[LDA] Ga2PSb [R3m]: volume = 23.6 Å³ per atom
[PET-MAD-S 1.6+D3(BJ) (machine-learned potential)] ferroelectric orthorhombic zirconium dioxide: volume = 11.3 Å³ per atom [experiment: volume 11.28 Å³/atom (diffraction)]
[PET-OMAD-S (machine-learned potential)] CoNi2Si6 [I4/mmm]: volume = 12.8 Å³ per atom
[GGA-PBEsol] ilmenite sodium antimonate: volume = 13.2 Å³ per atom [experiment: volume 12.92 Å³/atom (diffraction)]
[PET-MAD-S 1.6 (machine-learned potential)] AgAu3La3Sn4 [Cm]: volume = 25.2 Å³ per atom
[revPBE] SSe3Zn4 [P-43m]: volume = 23.2 Å³ per atom
[GGA-PBE] Al4IrNiPtRu [Pmmm]: volume = 13.5 Å³ per atom
[GGA-PBEsol] Cd6S4SeTe [Cm]: volume = 21.5 Å³ per atom